Computed values

We ran PBE on hexagonal tungsten silicide ((0001) plane strained biaxially by -3.6%, remaining dimensions unchanged) and found that its mean NN distance is 2.533 Å, its smallest first-neighbour distance of tungsten is 2.556 Å and its longest W–X distance (X = first-shell neighbor) is 2.589 Å.
We ran HSE06@PBE on ordered AlP0.5As0.5 (No. 160) ((0001)-plane biaxial strain: +2.4%) and found that its calculated band gap is 2.0 eV.
Experiment gives unstrained CdP2 (P43212) a band gap of 2.06 eV (single crystal, 300 K). We ran PBE0@PBE on cadmium diphosphide (No. 98) (+4.5% [110]/[001] shear strain) and found that its calculated smallest valence-to-conduction band gap at the same k-point is 2.687 eV.
We ran PET-OMat-S (machine-learned potential) on HfMoO5 (C2/m) (-2.4% uniaxial strain along [100]) and found that its atomic volume is 15 Å^3/atom.
When TaTi3Si2Ge2 (No. 47) is calculated with PBE, the atomic volume is 16 Å^3/atom.
We ran LDA on In2AlGaMg2O8 (No. 6) ([001] axis strained uniaxially by +2%) (remark: doubtful) and found that its hole eff. mass (directional harmonic avg.) is 2.549 m_e.
When Mn2AuZn (No. 123) ([110] axis strained uniaxially by +2%) is calculated with PBEsol, the unit-cell parameter a is 3.214 Å, the lattice constant c is 5.588 Å, the mass per unit volume is 10.71 g cm⁻³, the mean NN distance is 2.636 Å, the smallest first-neighbour distance of manganese is 2.616 Å and the longest Mn–X distance (X = first-shell neighbor) is 3.214 Å.
When Gd2RhGa8 (No. 123) is calculated with PBE+U, the magnetic moment per atom is 0.0 Bohr magnetons per atom.
Experimentally, unstrained BaTiO3 (tetragonal, P4mm) has a smallest direct gap of 3.05 eV (single crystal, 298 K, from k^2 extrapolation, optical absorption edge). We ran GW (G₀W₀@PBE) on tetragonal barium titanium oxide (No. 99) ((110)-plane biaxial strain: +2%) and found that its calculated smallest valence-to-conduction band gap at the same k-point is 3.636 eV.
When Ga5BN4P2 (No. 156) is calculated with PBEsol, the formation energy per atom is -0.4 eV atom⁻¹.
We ran TPSS on ordered SnS0.5Se0.5 (No. 166) ((10-10) plane strained biaxially by -3%, remaining dimensions unchanged) and found that its strain energy is 19.61 meV atom⁻¹ and its direction-averaged in-plane stress σip (positive for tension) is -4.267 GPa.
We ran rVV10 on ZrPtSi2 (Pmn21) and found that its N(E) within ~0.2 eV of EF is 0.297 states/eV per atom.
When YSc6InN8 (No. 25) ((001)-plane biaxial strain: -0.75%) is calculated with MACE-MPA-0 (machine-learned potential), the strain energy is 1.831 meV atom⁻¹ and the direction-averaged in-plane stress σip (positive for tension) is -3.263 GPa.
We ran PBE on Ga3AlAs4 (P-4m2) and found that its transverse wave speed cT in a polycrystalline solid is 2.939 km/s and its Debye temperature from elastic wave velocities is 337.7 K.
When SrCaHfAlO6 (No. 216) ((001)-plane biaxial strain: -4.5%) is calculated with PBE, the mass per unit volume is 6.117 g cm⁻³, the mean NN distance is 2.026 Å, the smallest first-neighbour distance of oxygen is 1.788 Å, the longest O–X distance (X = first-shell neighbor) is 2.094 Å and the lattice strain perpendicular to the (001) planes is 3.591 %.
We ran PBEsol on HfSnO4 (No. 88) and found that its total-energy difference E − E_R-3m is -79.86 meV atom⁻¹.
We ran PET-OMat-S (machine-learned potential) on HfTi2N2O (No. 107) ((001)-plane biaxial strain: -3%) and found that its strain energy is 37.48 meV atom⁻¹ and its direction-averaged in-plane stress σip (positive for tension) is -20.38 GPa.
When InCrCN (No. 123) (keeping the InTiCN lattice) is calculated with PBE, the magnetic moment per atom is 0.6 Bohr magnetons per atom.
We ran PBE on WSiC2 (No. 156) (P = 8 GPa) and found that its N(E) within ~0.4 eV of EF is 0.327 states/eV per atom.
When 2H-gold (+1.8% [1-100]/[0001] shear strain) is calculated with PBEsol, the N(E) within ~0.2 eV of EF is 0.314 states/eV per atom and the average vF is 12.60 10⁵ m/s.
When unstrained GaAs (zincblende, F-43m) is measured, the band gap is 1.4 eV. We ran PBE0 on GaAs (F-43m) (on the lattice of GaP) and found that its calculated band gap is 2.5 eV.
In the lab, GaP (F-43m) shows a shear modulus of 58 GPa (zincblende, isotropic polycrystal average), a Young's modulus of 142 GPa, a C11 of 141.2 GPa (zincblende, single crystal, 300 K, n-type, 1-8e16 cm-3), a C12 of 62.03 GPa and a C44 of 70.47 GPa (single crystal, 300 K). When zinc-blende gallium(III) phosphide (No. 216) is calculated with r2SCAN, the Hill shear modulus is 56.01 GPa, the polycrystalline Young's modulus (Hill) is 139.2 GPa, the C11 is 142.9 GPa, the C12 is 64.05 GPa and the C44 is 70.84 GPa.
When VTaO4 (Cmmm) (at 15 GPa) is calculated with PBEsol (remark: doubtful), the max. atomic spin moment ms is 1.580 μB.
When In6P3As2Sb (No. 115) is calculated with PBEsol, the unit-cell parameter a is 4.284 Å, the lattice constant c is 18.16 Å, the mass per unit volume is 5.249 g cm⁻³, the mean NN distance is 2.599 Å, the smallest first-neighbour distance of antimony is 2.765 Å and the longest Sb–X distance (X = first-shell neighbor) is 2.765 Å.